- PdNb2S3Se3 (space group Cm), sheet, 1 layer: PET-MAD-S 1.6 (machine-learned potential) (remark: doubtful: it includes the strain energy of another functional's geometry) ΔEf -0.89 eV per atom
- Ti2HfCN2 (space group I4/mmm): GGA-PBEsol (remark: doubtful: it includes the strain energy of another functional's geometry) ΔEf -1.73 eV per atom
- rhombohedral BiSbSTe2 (space group R3m): MS2 (remark: doubtful: it includes the strain energy of another functional's geometry) ΔEf -0.15 eV per atom
- trigonal Sn3Se2Te (space group P-3m1): r2SCAN meta-GGA ΔEf -0.35 eV per atom
- CsK3Cl4 (space group Pm-3m): GGA-PBE ΔEf -1.97 eV per atom
- trigonal Sc2O3 (space group P-3m1): MACE-MPA-0 (machine-learned potential) ΔEf -3.58 eV per atom [experiment: Sc2O3 (C-type (bcc), Ia-3): formation enthalpy -3.957 eV/atom (298.15 K)]
- trirutile MgBi2O6: DFT-LDA (remark: doubtful: it includes the strain energy of another functional's geometry) ΔEf -1.63 eV per atom
- WMoSi4 (space group C2/m): GGA-PBEsol (remark: doubtful: it includes the strain energy of another functional's geometry) ΔEf -0.52 eV per atom
- tetragonal Ga5AsSb4 (space group I-4m2): revPBE (remark: doubtful: it includes the strain energy of another functional's geometry) ΔEf -0.21 eV per atom
- cubic LiSc2Pt (space group Fm-3m): r2SCAN meta-GGA ΔEf -0.81 eV per atom
- CrGe2Se3 (space group Immm): r2SCAN meta-GGA ΔEf -0.30 eV per atom
- monoclinic Hf4Ta3NbRe4 (space group P2/m): GGA-PBEsol ΔEf -0.33 eV per atom
- monoclinic W2S3Se (space group Pm): PBE+D3(BJ) ΔEf -0.85 eV per atom
- tetragonal SnPbGe2Se4 (space group P4/mmm): MACE-MPA-0 (machine-learned potential) ΔEf -0.31 eV per atom
- rock-salt SnSe: MS2 ΔEf -0.41 eV per atom [experiment: SnSe (Pnma): formation enthalpy -21.5 kcal/mol (298 K)]
- monoclinic WMoS2Se2 (space group Pm): SevenNet-l3i5+D3(BJ) (machine-learned potential) ΔEf -0.80 eV per atom
- monoclinic In3Al2GaAs3Sb3 (space group Cm): PBE+D3 ΔEf -0.17 eV per atom
- hexagonal ZrTiRe4 (space group P63mc): PET-OMat-S (machine-learned potential) ΔEf -0.30 eV per atom
- tetragonal Th2Ga (space group I4/mcm): PET-MAD-S 1.6 (machine-learned potential) ΔEf -0.47 eV per atom
- trigonal Ba3SrTaNbO9 (space group P3m1): GGA-PBEsol ΔEf -3.04 eV per atom
- cubic AgPb (space group Pm-3m): PET-OMat-S (machine-learned potential) ΔEf 0.08 eV per atom
- tetragonal YTaO4 (space group I-4m2): SCAN (remark: doubtful: it includes the strain energy of another functional's geometry) ΔEf -3.49 eV per atom [experiment: YTaO4 (M' monoclinic, P2/c): formation enthalpy -2067 kJ/mol (powder, 298 K, oxide melt solution calorimetry with literature oxide enthalpies)]
- Hf3Ru3BiAs2 (space group P3): GGA-PBE ΔEf -0.49 eV per atom
- monoclinic SnSi4GeN8 (space group Pm): PET-OMat-S+D3(BJ) (machine-learned potential) ΔEf -0.79 eV per atom